DFT results

When Hg2AlBr4 (space group P-1) is calculated with r²SCAN+D4, the formation energy ΔEcp relative to the most competing phases is 1 meV/atom.
In the lab, BaCO3 (witherite, Pnma) shows a formation enthalpy of -1216.3 kJ/mol (298 K). We ran r²SCAN+rVV10 on rhombohedral BaCO3 (space group R3m, no. 160) and found that its formation energy from the elements is -2.48 eV per atom.
We ran r²SCAN+U on orthorhombic MnB2O4 (space group C222, no. 21) and found that its theoretical density is 4.08 g/cc and its formation energy ΔEcp relative to the most competing phases is 228 meV/atom.
When L21 Co2TiSi is calculated with r2SCAN meta-GGA, the theoretical density is 6.90 g/cc, the formation energy ΔEcp relative to the most competing phases is -98 meV/atom, the atomization energy per atom is 5.39 eV per atom and the DOS(EF) is 0.20 per eV per atom.
We ran r2SCAN meta-GGA on triclinic Cs3CuCoO5 (space group P1, no. 1) and found that its theoretical density is 4.46 g/cc, its formation energy ΔEcp relative to the most competing phases is 36 meV/atom and its atomization energy per atom is 3.79 eV per atom.
We ran r2SCAN meta-GGA on cubic Li2RhAg (space group Fm-3m, no. 225) and found that its theoretical density is 7.02 g/cc, its atomization energy per atom is 2.92 eV per atom and its DOS(EF) is 0.43 per eV per atom.
When hexagonal BaAg4Cd (space group P-6m2, no. 187) is calculated with r2SCAN meta-GGA, the formation energy from the elements is -0.19 eV per atom.
When triclinic Ti4Se5 (space group P-1, no. 2) is calculated with r2SCAN meta-GGA, the largest site-resolved magnetic moment is 1.00 Bohr magnetons, the saturation magnetic polarisation Js is 0.00 T and the energy change from FM to the most stable non-FM ordering is -80 meV per magnetic atom.
When Ca3FeO4 (space group R-3m) (transition: Curie) is calculated with r²SCAN+U fit to orders, Monte Carlo, the Curie temperature TC by total-energy mapping is 43 K.
We ran r2SCAN meta-GGA on monoclinic NiPdP4 (space group P2_1/c, no. 14) and found that its formation energy from the elements is -0.39 eV per atom.
We ran r²SCAN+rVV10 on NaLiMnSe2 (space group P3m1) and found that its cell volume per atom is 21.3 Å³/atom.
As measured, MnBr2 (CdI2 type, P-3m1) has a density of 4.385 g/cm³ (298 K, pycnometry in toluene). When tetragonal MnBr2 (space group P4_2/nmc, no. 137) is calculated with r²SCAN+U+rVV10, the theoretical density is 3.88 g/cc.
We ran r2SCAN meta-GGA on tetragonal Cu2MgO2 (space group P4_12_12, no. 92) and found that its formation energy from the elements is -1.41 eV per atom.
When Rb2Ti2O5 (space group R32) is calculated with r2SCAN meta-GGA, the cell volume per atom is 21.6 Å³/atom.
When cubic HfB12 (space group Fm-3m, no. 225) is calculated with GGA-PBE, the calculated bandgap energy is 0.00 eV.
We ran HSE06 hybrid DFT on VRhSn (space group F-43m) and found that its calculated bandgap energy is 1.31 eV.
We ran GGA-PBE on tetragonal RbNbN2 (space group P4_12_12, no. 92) and found that its cell volume per atom is 20.4 Å³/atom.
We ran HSE06 hybrid DFT on monoclinic Te2O5 (space group P2_1, no. 4) and found that its calculated bandgap energy is 3.16 eV.
In the lab, WB2 (P63/mmc) shows a bulk modulus of 349 GPa (powder, ultrasonic). When AlB2-type WB2 (space group P6/mmm, no. 191) is calculated with r2SCAN meta-GGA, the K0 is 336 GPa.
We ran GGA-PBE on Tb2NH3 (space group Pn-3m) and found that its shear modulus is 61 GPa and its elastic modulus (E) is 152 GPa.
We ran r²SCAN+rVV10 on orthorhombic ordered EuI1.5Br0.5 (space group Pmc2_1, no. 26) and found that its theoretical density is 6.13 g/cc, its formation energy ΔEcp relative to the most competing phases is 18 meV/atom and its atomization energy per atom is 3.74 eV per atom.
When Ti2CdC MAX phase is calculated with r2SCAN meta-GGA, the shear modulus is 69 GPa and the elastic modulus (E) is 174 GPa.
We ran GGA-PBE on trigonal Ba2OsH6 (space group P-3m1, no. 164) and found that its calculated minimum direct band gap is 2.00 eV.
When Li2PdF6 (space group P-31m) is calculated with r²SCAN+rVV10, the formation energy from the elements is -2.26 eV per atom.